| compound | symmetry | system | theory | remark | volume per atom [Å3/atom] | measured |
|---|---|---|---|---|---|---|
| zinc tantalum niobium oxide (Zn₄TaNbO₉) | P3c1, no. 158 | - | DFT (r2SCAN) | - | 11 | - |
| potassium aluminum fluoride (K₂AlF₆) | P3̄m1, no. 164 | pressurized to 15 GPa | DFT (r2SCAN) | - | 11 | - |
| Pd₃In intermetallic | Pm3̄m, no. 221 | - | WC | - | 16 | - |
| RuTiTaO6 | P42nm | -1% biaxial strain in the (001) plane | DFT-PBEsol | - | 11 | - |
| ZnIn₂Se₄ (zinc indium selenide) | R3m, no. 160 | - | vdW-DF2 | - | 30 | ZnIn2Se4 (I-4): volume 26.60 Å³/atom (diffraction) |
| Y3Cu4Ge4 | Immm | +1.5% uniaxial strain along [001] | DFT (r2SCAN) | - | 18 | - |
| yttrium copper selenide (Y₃CuSe₆) | P1̄, no. 2 | +2% uniaxial deformation along [001] | DFT-PBEsol | - | 24 | - |
| Al₃In₂As₂Sb₃ | Cm, no. 8 | - | DFT-PBEsol | - | 29 | - |
| RbNaZn3O4 | Cm | - | MACE-MPA-0 (machine-learned potential) | - | 15 | - |
| Cu2ZnSiSe4 | Pmn21 | - | DFT (LDA) | - | 20 | - |
| MoCu₃ intermetallic | P6₃/mmc, no. 194 | - | MACE-MPA-0 (machine-learned potential) | - | 13 | - |
| Sr3BiO6 | R-3 | -1% uniaxial strain along [0001] | MACE-MPA-0 (machine-learned potential) | - | 17 | - |
| tungsten germanide (W₃Ge₄) | I4/mmm, no. 139 | - | r2SCAN+SOC | - | 15 | - |
| C6H14N4O4S2 | P-1 | - | PET-OMat-S+D3(BJ) (machine-learned potential) | - | 10 | volume 10.85 Å³/atom (300 K, diffraction) |
| AgCu intermetallic | P4/mmm, no. 123 | -1% uniaxial deformation along [100] | DFT-PBEsol | - | 14 | - |
| sodium manganese oxide (Na₃MnO₄) | I4̄2m, no. 121 | - | hybrid DFT (HSE06) | - | 14 | - |
| Hf₄ZrCo₅ intermetallic | P4/mmm, no. 123 | - | PET-OMat-S (machine-learned potential) | - | 16 | - |
| hexagonal WC | P-6m2 | -1.5% uniaxial strain along [11-20] | HSE12s | - | 10 | unstrained WC (P-6m2): volume 10.38 Å³/atom (300 K, diffraction) |
| Bi₂Te₃ (bismuth telluride) | C2/m, no. 12 | pressurized to 1.5 GPa | rev-vdW-DF2 | - | 32 | Bi2Te3 (R-3m) at ambient pressure: volume 33.95 Å³/atom (diffraction) |
| Fe5PtPdNi | Amm2 | -0.5% biaxial strain in the (001) plane | EAM (force field) | - | 12 | - |
| sodium aluminum silicide (NaAlSi) | P4/nmm, no. 129 | -1% biaxial strain parallel to (001) | PET-OMat-S (machine-learned potential) | - | 21 | unstrained NaAlSi (P4/nmm): volume 21.03 Å³/atom (diffraction) |
| NiPt intermetallic | Amm2, no. 38 | +1% uniaxial deformation along [001] | DFT-PBEsol | - | 13 | - |
| NaBaAgGeS₄ | I4̄, no. 82 | - | PET-OMat-S (machine-learned potential) | - | 25 | - |
| Hg₅Se₄Te | P3m1, no. 156 | -1% uniaxial deformation along [0001] | Stillinger-Weber (force field) | - | 29 | - |
| C₁₄H₁₂N₂O₄ | P1̄, no. 2 | -0.8% biaxial strain parallel to (001) | PET-OMAD-S+D3(BJ) (machine-learned potential) | - | 9 | unstrained C14H12N2O4 (P-1): volume 9.71 Å³/atom (173 K, diffraction) |
| titanium vanadium germanide (TiVGe₂) | Pmm2, no. 25 | +1.5% biaxial strain parallel to (100) | DFT (r2SCAN) | - | 15 | - |
| VBO₃ (vanadium borate) | R3̄, no. 148 | - | DFT-PBEsol | not the ground state | 9 | VBO3 (R-3c): volume 8.64 Å³/atom (diffraction) |
| thallium copper oxide (TlCuO₂) | P6₃/mmc, no. 194 | -1.5% biaxial strain parallel to (0001) | DFT (r2SCAN) | - | 15 | - |
| barium lanthanum selenide (BaLa₂Se₃) | P3̄m1, no. 164 | - | LDA+U | - | 29 | - |
| Sr2Pd3ZnGa4 | P-4m2 | - | PET-OMat-S (machine-learned potential) | - | 21 | - |
| CS₂ (carbon disulfide) | Pnma, no. 62 | - | r2SCAN+D3(BJ) | - | 26 | - |
| InB₃P₃As | Cm, no. 8 | -1% biaxial strain parallel to (001) | DFT-PBEsol | - | 15 | - |